(100)-oriented KIn2Ga2 surface (I4/mmm, #139), 4.6 Å film; PBEsol; work function 3.31 eV
α-LiAlO2 (R-3m), neutral Al-on-Li antisite, 64-atom cell; PBE; average outward relaxation of the first-neighbor shell around the defect 0.107 angstrom; maximum atomic displacement in the host lattice 0.134 angstrom
(001)-oriented TiGe2O6 surface (C2, #5), 5.9 Å film; PBE; electron affinity χ 5.00 eV
ordered Ge0.5Sn0.5Hf2N4 (Pm, #6); PBE; mean nearest-neighbour (NN) distance of tin for a coordination number of 4 2.063 angstrom; mean nearest-neighbour (NN) distance of hafnium for a coordination number of 4 2.075 angstrom
Ge5Si7 (R3), P substituting for Si (next to 2 Ge and 2 Si), 14.3% P; MS2; computed maximum gap around the Fermi energy 0.681 eV; computed energy of the lowest unoccupied state relative to the highest occupied state 0.000 eV
Sn3CSi8 (Cm, #8); PBE (remark: doubtful: it includes the strain energy of another functional's geometry); E_f 0.18 eV/atom
Si3C5 (P-43m, #215), N_{Si}, 1 in 12; r2SCAN0; computed energy of the lowest unoccupied state relative to the highest occupied state 0.000 eV
(11-20)-oriented B2NP surface (R3m, #160), 4.4 Å film; LAK; work function 5.53 eV
PdNiSi (P31m, #157), Pd_{Ni}⁰, 27-atom cell; r²SCAN; density of states N(E) averaged over approximately EF ± 0.4 eV 0.233 states/eV per atom
ordered Si0.125Ge0.875 (Amm2, #38), C_{Ge} (site 4 of 5), 1 in 28; r²SCAN; substitutional energy 2.16 eV
(001)-oriented C49 HfSi2 surface (Cmcm, #63), 9.1 Å film; PBEsol; surface formation energy 1.73 J m-2
LaLuO3, (11-20) film, about 8 Å thick (on the ordered crystal's own axes); PBE0@PBE; electron affinity χ 0.81 eV
D023 HfAl3 (I4/mmm), (100) surface, 10.0 Å film; r2SCAN+rVV10; work function 4.39 eV
monoclinic NaNiO2; PBEsol; lattice parameter a 5.355 angstrom; b-axis lattice constant 2.831 angstrom; lattice constant c 5.518 angstrom; β (conventional cell) 110.8 °; vs experiment: a = 5.319, b = 2.845, c = 5.583 Å (Rietveld refinement of powder X-ray and neutron diffraction, on the paper's own axes)
Na3VO4 (I-42m), neutral H interstitial, under +2.4% of biaxial strain in the (001) plane, 32-atom cell; HSE06; computed energy of the lowest unoccupied state relative to the highest occupied state 2.654 eV; total magnetic moment per cell 1 μB; highest spin magnetic moment among all atomic sites 0.641 μB
TiTaO4 (Cmmm, #65); PBEsol; average volume per atom 11.1 Å³/atom
PbCO3, (010) surface slab, about 8 Å thick, with Se for the outermost O; PW91; IP 4.96 eV
BiTaN2S (P-6m2), Pb substituting for Bi, 1 in 6; r²SCAN; substitutional energy -0.05 eV
MgZr2O5 (Cmcm, #63); PBEsol; lattice parameter a 3.955 angstrom; b-axis lattice constant 10.33 angstrom; lattice constant c 10.42 angstrom; crystal density 4.474 g cm⁻³; mean nearest-neighbor separation 2.017 angstrom; closest atom–atom distance 1.968 angstrom
Cr (Im-3m, #229), H_{i}⁰, 32-atom cell, from the pure elements; TPSS (remark: doubtful: it includes the strain energy of another functional's geometry); formation enthalpy 0.71 eV
ordered HfS0.5SeTe0.5 (P3m1, #156), Cl_{S}, 25% Cl; r2SCAN+D3(BJ) (remark: doubtful); density of states N(E) averaged over approximately EF ± 0.4 eV 0.233 states/eV per atom
ordered LaGa0.5Al0.5O3 (I4/m, #87); SevenNet-l3i5 (machine-learned potential); average volume per atom 11.6 Å³/atom
ordered W0.5Mo0.5N (P3m1, #156); PBEsol; lattice parameter a 2.909 angstrom; lattice constant c 6.310 angstrom
alpha-Ta2C (P-3m1), (10-10) surface, 10.7 Å film; PBEsol; work function 3.71 eV
ordered Na3OBr0.5Cl0.5 (Fm-3m, #225); r²SCAN; directionally averaged hole effective mass (harmonic mean) 1.781 m_0
MgSnCTe (R3m, #160); PET-OMat-S (machine-learned potential); E_f 0.28 eV/atom
Ti5Nb (P6/mmm, #191), Nb_{Ti}⁰ (11-fold site), 36-atom cell, Ti-rich; r²SCAN; formation enthalpy -0.05 eV
(100)-oriented NbPSe surface (Immm, #71), 8.6 Å film; PBEsol; mean nearest-neighbor separation 2.448 angstrom; height difference between the highest and lowest nuclei in the film 8.002 angstrom; closest atom–atom distance 2.214 angstrom
(11-20)-oriented LaYO3 surface (P3m1, #156), 3.8 Å film; PBE; electron affinity χ 1.42 eV
(11-20)-oriented GaAlNP surface (P3m1, #156), 8.6 Å film; PBEsol; computed bandgap 1.07 eV
Co3Ga (P63/mmc), Al substituting for Ga, 1 in 6; PBEsol; lattice parameter a 5.005 angstrom; lattice constant c 4.044 angstrom; ⟨d⟩ from the doped site to its 12 NNs 2.496 angstrom; relative change in volume per atom -0.075 %
(11-20)-oriented Ge2SiC surface (R3m, #160), 7.1 Å film; PBE (remark: doubtful: it includes the strain energy of another functional's geometry); surface formation energy 0.92 J m-2